Calculations on As3Gd3SbZr (space group Pm-3m, No. 221) with r2SCAN yield a volume of 25.3 Å³/atom. Calculations on Fe7O10 (space group C2/m, No. 12) with r2SCAN+U yield a volume of 11.1 Å³/atom. With r2SCAN, we obtain for Cu2P3Ti4 (space group Amm2, No. 38) a volume of 13.6 Å³/atom. With r2SCAN, we obtain for Ba3HgGa2Al3 (space group P-62m) a volume of 30.6 Å³/atom. With r2SCAN, we obtain for α-LiMgP a volume of 17.9 Å³/atom. When BaSO4 (Pnma) is measured, the volume is 14.44 Å³/atom (diffraction). Calculations on BaSO4 (space group I41/amd) with PBE yield a volume of 16.7 Å³/atom. Measurements on Cs2O (R-3m) find a volume of 33.10 Å³/atom (diffraction). Calculations on anti-CdCl2-type caesium oxide with r2SCAN+rVV10 yield a volume of 31.9 Å³/atom. With HSE06, we obtain for F3HgTl (space group R3c, No. 161) a volume of 18.6 Å³/atom. With r2SCAN, we obtain for TaOs3 (space group Pm-3m) a volume of 14.9 Å³/atom. Calculations on NaSe4V2 (space group P21/m, No. 11) with r2SCAN yield a volume of 23.1 Å³/atom. Calculations on NaLi2BeAlS4 (space group P21) (no spin) with r2SCANh yield a volume of 19.3 Å³/atom. In experiments on CdTeO3 (Pnma), the volume is 14.95 Å³/atom (293 K, diffraction). Calculations on CdTeO3 (cadmium tellurite) (space group Aem2, No. 39) with r2SCAN+rVV10 yield a volume of 14.1 Å³/atom.